DFT results

TlFeCl6 (R-3), spins up-up-down / GAM / maximum atom-resolved spin moment: 3.847 μ_B / energy difference E − E(ferromagnetic start): -12.10 meV per Fe atom
europium zinc arsenide Eu2ZnAs2 (P63mc) / PBE+U / maximum atom-resolved spin moment: 6.710 μ_B
gadolinium cobalt tin antimonide Gd10CoSnSb4 (I422) / PBE+U / maximum atom-resolved spin moment: 7.240 μ_B
CuFeO2 (cuprous ferrite) (P63/mmc), ↑↓↑↓ spin order / PBEsol / maximum atom-resolved spin moment: 1.035 μ_B / energy difference E − E(ferromagnetic start): 5.523 meV per Fe atom / density of states N(E) averaged over approximately EF ± 0.4 eV: 0.636 states/eV per atom; vs experiment: CuFeO2 (delafosite, R-3m): ordered moment 4.4 μB (for Fe)
orthorhombic chromium diiodide / B1WC / maximum atom-resolved spin moment: 3.761 μ_B; vs experiment: ordered moment 2.95 μB (for Cr, 8 K, time-of-flight neutron powder diffraction)
MgVI4 (C2/m), spins parallel / rev-vdW-DF2 / maximum atom-resolved spin moment: 2.640 μ_B
C4H16Cl4FeN2 (P21/c) / LDA / maximum atom-resolved spin moment: 3.282 μ_B
Nb2RuIrO8 (Imm2), +1% biaxial strain in the (001) plane / r2SCAN+SOC / maximum atom-resolved spin moment: 0.718 μ_B / largest orbital moment magnitude on any atom: 0.043 μ_B
palladium iron telluride PdFe2Te4 (C2/m), ↑↑↓↓ / PBEsol / maximum atom-resolved spin moment: 1.101 μ_B / energy difference E − E(ferromagnetic start): 26.83 meV per Fe atom / density of states N(E) averaged over approximately EF ± 0.4 eV: 0.884 states/eV per atom
manganese chromium oxide MnCr2O8 (P-3), moments aligned in the same direction / TASK / maximum atom-resolved spin moment: 2.983 μ_B
RbAmO2F2 (R-3m), (11-20) plane strained biaxially by +2.25%, remaining dimensions unchanged / HSE12s / maximum atom-resolved spin moment: 3.603 μ_B
cadmium molybdenum fluoride CdMoF6 (R-3), (0001) plane strained biaxially by +1.6%, remaining dimensions unchanged / WC / maximum atom-resolved spin moment: 1.544 μ_B / E(ε) − E(0): 1.034 meV per atom / ⟨σ∥⟩ (tension positive): 0.660 GPa
potassium barium iridium oxide K2BaIrO4 (I-4m2) / M06-SX / maximum atom-resolved spin moment: 1.839 μ_B
manganese tin tantalum oxide MnSn2TaO8 (Cmm2) / HSE06 / maximum atom-resolved spin moment: 3.557 μ_B
LiMnC2O6 (R-3) / PBEsol+SOC / maximum atom-resolved spin moment: 3.688 μ_B / largest orbital moment magnitude on any atom: 0.016 μ_B
Ba2CrNbO6 (Fm-3m), +0.8% uniaxial strain along [111] / PBEsol (remark: not the ground state) / maximum atom-resolved spin moment: 2.631 μ_B / MAE (positive for easy axis): -0.002 meV per atom / uniaxial magnetocrystalline anisotropy constant Ku (positive for easy axis): -0.019 MJ/m³ / orbital magnetic moment μL of the most magnetic species: -0.036 μ_B / E(ε) − E(0): 0.577 meV per atom / stress along the uniaxial loading direction (positive for tension): 2.094 GPa
ordered Mg0.5Zn0.5VO3 (Amm2), moments aligned in the same direction / PBEsol / maximum atom-resolved spin moment: 1.007 μ_B
VTi5Al2 intermetallic (R-3m) / PBEsol (remark: doubtful: a reported test of magnetic order or of stability may not show what is said of it) / maximum atom-resolved spin moment: 1.079 μ_B
β-Mn2V2O7 (C2/m) / r²SCAN / maximum atom-resolved spin moment: 4.163 μ_B; vs experiment: Mn2V2O7 (alpha, triclinic, P-1): ordered moment 5.19 μB (single crystal, for Mn, 4 K, single-crystal neutron diffraction refinement)
VSnTeS2Se (Cm) / HSE03 / maximum atom-resolved spin moment: 1.571 μ_B
U3O8 (uranium(V,VI) oxide) (P-31m) / PBEsol / maximum atom-resolved spin moment: 0.762 μ_B
indium cadmium titanium chloride InCdTiCl6 (P312) / HSE06 / maximum atom-resolved spin moment: 0.889 μ_B
VS (vanadium monosulfide) (Cmcm), constrained to the VSe lattice / AM05 / maximum atom-resolved spin moment: 2.158 μ_B
ytterbium iron germanide YbFe2Ge2 (I4/mmm), FM ordering / r²SCAN / maximum atom-resolved spin moment: 2.752 μ_B
MgFe2O3 (Immm) / HSE06 / maximum atom-resolved spin moment: 3.668 μ_B
MnHgBr2 (C2/m), on the lattice of MnHgCl2 / r²SCAN / maximum atom-resolved spin moment: 4.433 μ_B
Cs2CrClBr5 (I4mm), FM ordering / HSEsol / maximum atom-resolved spin moment: 2.338 μ_B
Mg2VO3 (C2/m) / r²SCAN / maximum atom-resolved spin moment: 2.146 μ_B
C5H13Cl3N2Mn (P21) / PBEsol+SOC / maximum atom-resolved spin moment: 4.330 μ_B / largest orbital moment magnitude on any atom: 0.004 μ_B
cesium potassium rhodium oxide CsK2RhO2 (I4/mmm), (001) plane strained biaxially by +3%, remaining dimensions unchanged / PBEsol / maximum atom-resolved spin moment: 1.303 μ_B / E(ε) − E(0): 7.377 meV per atom / ⟨σ∥⟩ (tension positive): 1.667 GPa
barium lanthanum ruthenium oxide Ba2LaRuO6 (P-1) / EV93 / maximum atom-resolved spin moment: 2.037 μ_B; vs experiment: ordered moment 1.96 μB (powder, for Ru, neutron diffraction)
γ-MnS (P63mc), spins 90° spiral / PBEsol / maximum atom-resolved spin moment: 4.209 μ_B / E − E(FM start): -121.8 meV per Mn atom; vs experiment: MnS (wurtzite, P63mc): ordered moment 5 μB (for Mn)